GeCl3 (R-3), at 3 GPa / rev-vdW-DF2 / median energy of optical transitions 7.928 eV
XeC2O4F2 (C2/m) / r2SCAN+D3(BJ) / average electron effective mass 1.92 m₀
fcc argon (Fm-3m), P = 6 GPa / SCAN (remark: doubtful) / harmonic mean of the directional hole effective masses 1.517 m₀
MnOs6Ga6 (Immm) / PET-OMat-S (machine-learned potential) (remark: doubtful: it relaxed to a cell whose proportions differ from the given one's by over 8%) / V/N 16.1 A^3/atom
AlNb2Ti (P42/mmc), constrained to the TiNb2Sn lattice / DFT (LDA) / DOS within ~0.2 eV of E_F 1.518 states/eV per atom
VPd7 (I4/mmm), +3% biaxial strain in the (110) plane / DFT-PBEsol / total energy per atom referenced to zero strain 28.15 meV per atom / average of the two in-plane principal stresses (tension taken as positive) 10.07 GPa
HfSeBr2 (R3m) / DFT-HSE06 (remark: doubtful) / average electron effective mass 2.50 m₀
Sn3Br4I2 (P-3m1), under biaxial strain of +2% in the (0001) plane, other dimensions fixed / DFT (LDA) / calculated E_g 1.76 eV
WTa2B6 (R-3m), -1% axial strain in the [11-20] direction / MS-PBEl / V/N 9.0 A^3/atom
WSbBi (I4/mmm), +0.8% axial strain in the [001] direction / SCAN / DOS within ~0.2 eV of E_F 0.414 states/eV per atom
silicon phosphide (P63mc) / rev-vdW-DF2 / V/N 18.2 A^3/atom [expt.: SiP (Cmc21): volume 20.64 Å³/atom (293 K, diffraction)]
Co8P8Te5Se3 (P1) / TPSSh / calculated smallest direct gap 1.276 eV
Al4CuNb5 (P4/mmm), biaxially strained by -0.8% in the (110) plane / PET-OMat-S (machine-learned potential) / total energy per atom referenced to zero strain 0.339 meV per atom / average of the two in-plane principal stresses (tension taken as positive) -0.342 GPa
A15 CoV3, biaxially strained by -1% in the (110) plane / DFT-r2SCAN / V/N 12.1 A^3/atom
Zr3Sb (I-4) / BEEF-vdW / V/N 23.3 A^3/atom
LaMoN3 (P21/m) / DFT-HSE06 / calculated smallest direct gap 2.374 eV
Al4Fe3Ru (P4/mmm) / DFT-PBEsol / magnetic moment per atom 0.29 μB/atom
RuPd6Fe (P4/mmm) / MACE-MPA-0 (machine-learned potential) / lowest optical phonon frequency at Γ (imaginary shown as negative) 99.16 cm^-1
V4Zr4SiGe3 (Pm) / DFT-r2SCAN / average of the 6 shortest interatomic distances from the V site 2.590 Å
Y6Mg2N (Fm-3m), biaxially strained by -1.6% in the (001) plane / DFT-r2SCAN / V/N 26.4 A^3/atom
C16H15 (P-1) / SevenNet-l3i5+D3(BJ) (machine-learned potential) / heat of formation -0.09 eV per atom
C2H6Hg (P21/c), P = 0.5 GPa / HSE06+D3 / average electron effective mass 0.95 m₀
LaSH (P-6m2) / MACE-MPA-0 (machine-learned potential) / lowest optical phonon frequency at Γ (imaginary shown as negative) 168.5 cm^-1
Zr4GeC2Se (P-6m2) / DFT-r2SCAN / DOS within ~0.2 eV of E_F 0.357 states/eV per atom / shear modulus (VRH average) 103.1 GPa / aggregate Young's modulus Y (VRH) 252.8 GPa / single-crystal elastic constant C11 273.4 GPa / single-crystal elastic constant C12 82.72 GPa / single-crystal elastic constant C13 95.14 GPa